* Ga3As2Sb in Imm2, (100)-oriented surface, 4.1 Å film: HSE06@PBE IP 5.41 eV
* MgCdSe2 in R3m, (11-20)-oriented surface, 8.6 Å film: PBE+D3(BJ) IP 6.02 eV
* Zr2TiSnN4Cl4 in Fmm2, 2D slab, 1 layer: DFT (LDA) IP 6.82 eV
* scheelite-type zirconium germanate, (001)-oriented surface, 10.5 Å film: PBE0@PBE IP 9.21 eV
* PtSSe, 2D slab: DFT-PBE (remark: doubtful) IP 6.31 eV
* Ge2SSe in P2_1/m, 2D slab, 2 layers: rev-vdW-DF2 IP 4.87 eV; vs experiment: Ge2SSe (alloy, Pnma): ionisation energy = 5.6 eV (XPS)
* MoSSe in P-3m1, 2D slab, 4 layers: rev-vdW-DF2 IP 5.53 eV
* β-silicon nitride, (0001)-oriented surface, 5.9 Å film: LAK IP 6.41 eV
* alpha-gallium oxide in R-3c, (0001)-oriented surface, 9.0 Å film: DFT-PBE IP 6.89 eV
* CrIBr2, 2D slab: DFT-r2SCAN IP 6.48 eV
* hexagonal GaTe in P63/mmc, sheet, 1 layer: PBE+D3(BJ) IP 5.33 eV; vs experiment: GaTe (C2/m): ionisation energy = 4.95 eV
* Ga2SeS in R3m, 2D slab, 1 layer: PBEsol+D3(BJ) (remark: doubtful) IP 5.92 eV